When Zr2NiPb (P21/m) (on the lattice of Zr2NiGe) is calculated with GGA-PBEsol, the lowest optical-branch frequency at the BZ center (negative for an imaginary mode) is 61.25 cm-1. We ran rev-vdW-DF2 on GaAl4P2As3 (I-4m2) (-0.75% uniaxial strain along [110]) and found that its E_strained − E_unstrained is 0.306 meV/atom and its σ_uniaxial (tensile > 0) is -0.573 GPa. Experimentally, unstrained TiS2 (P-3m1) has a volume of 18.96 Å³/atom (diffraction). When 1T-TiS2 (+1% uniaxial strain along [11-20]) is calculated with r²SCAN+rVV10, the atomic volume is 19.3 Å³ per atom. We ran GGA-PBEsol on TiAg (Pmma) (+1.2% biaxial strain in the (010) plane) (remark: without LO-TO splitting) and found that its maximum zone-center phonon frequency (no LO-TO splitting) is 221 cm-1. When PbCdSnS3 (P3m1) is calculated with LDA (remark: doubtful), the CBM effective mass is 0.25 m₀. When C2HgN2Te2 (P21/c) is calculated with r²SCAN+D3(BJ) (remark: doubtful: it relaxed to a cell whose proportions differ from the given one's by over 8%), the theoretical E_gap is 1.81 eV. We ran HSE on Co2NiSi3P6 (C2) (+1.2% biaxial strain in the (010) plane) and found that its atomic volume is 16.4 Å³ per atom. We ran GGA-PBEsol on RbPS3 (Immm) and found that its lowest optical-branch frequency at the BZ center (negative for an imaginary mode) is 43.14 cm-1. We ran PET-OMat-S (machine-learned potential) on NaAgAu2Se2 (C2/m) and found that its atomic volume is 28.5 Å³ per atom. When Nb2Ni (I4/mcm) is calculated with HSE, the atomic volume is 15.4 Å³ per atom. We ran HSE on HfVCSi (Pmn21) and found that its theoretical E_gap is 0.00 eV. When NbOIBr2 (C2) is calculated with rVV10, the incompressibility is 20 GPa. We ran r²SCAN on GeSi7 (P-4m2) (+3% biaxial strain in the (001) plane) and found that its lowest optical-branch frequency at the BZ center (negative for an imaginary mode) is 115.4 cm-1, its Tr(κL)/3 at 300 K is 64.37 W/m-K, its κL (⊥ c, 300 K) is 75.70 W/m-K, its c-axis κ_lat at 300 K is 41.72 W/m-K and its directionally averaged lattice thermal conductivity at 300 K without isotope scattering is 71.48 W/m-K. We ran N12 on NbNi2Si2 (I4/mmm) and found that its lowest optical-branch frequency at the BZ center (negative for an imaginary mode) is 167.9 cm-1. When HfRe3S6Te2 (P3m1) is calculated with r²SCAN+D3(BJ) (remark: doubtful: two programs disagree under rVV10), the lattice constant c is 24.68 Å. We ran LDA on GaBP2 (P-4m2) (+1.6% uniaxial strain along [100]) and found that its E_strained − E_unstrained is 2.484 meV/atom and its σ_uniaxial (tensile > 0) is 3.245 GPa.